First-principles data

| Formula | Symmetry | Case | measured | Functional | Result |
|---|---|---|---|---|---|
| orthorhombic AsNO | I212121, orthorhombic | - | - | r²SCAN | crystal density 3.911 g/cc; average nearest-neighbor distance ⟨d_NN⟩ 1.744 Å; lattice constant a 4.789 Å; lattice parameter b 5.092 Å; c lattice constant 7.308 Å; average distance from the As site to its 4 nearest neighbors 1.748 Å |
| tetragonal ZnAu2Sc2In3 | P-4m2, tetragonal | - | - | HSE06 | mean density of states in a window of roughly ±0.2 eV centred on E_F 0.304 states/eV per atom |
| V3Al | Pm-3n | -0.75% uniaxial strain along [110] | - | LDA | magnetic moment per atom 0.00 μ_B/atom |
| monoclinic SnBr2 | C2/m, monoclinic | +1.5% axial strain along [100] at fixed cross-section | - | r²SCAN+rVV10 | average nearest-neighbor distance ⟨d_NN⟩ 2.888 Å; minimum first-shell distance around Sn 2.798 Å; longest Sn–X distance (X = first-shell neighbor) 3.053 Å |
| LaCo2B2 | Fddd | on the lattice of YCo2B2 | unstrained LaCo2B2 (I4/mmm): band gap = 0 eV (metallic, no gap) | HSE06 | calculated energy band gap 0.00 eV |
| Sn4S7Te | Pm | - | - | vdW-DF3-opt1 | cell volume per atom 23.9 A^3/atom |
| rhombohedral ordered In0.2Ga0.8P0.2As0.8 | R3m, rhombohedral | at p = 3 GPa | - | DD-r²SCANH | calculated energy band gap 1.19 eV |
| cubic Ga3TiN4 | Pm-3m, cubic | - | - | PBEsol | bulk modulus B_0 226 GPa |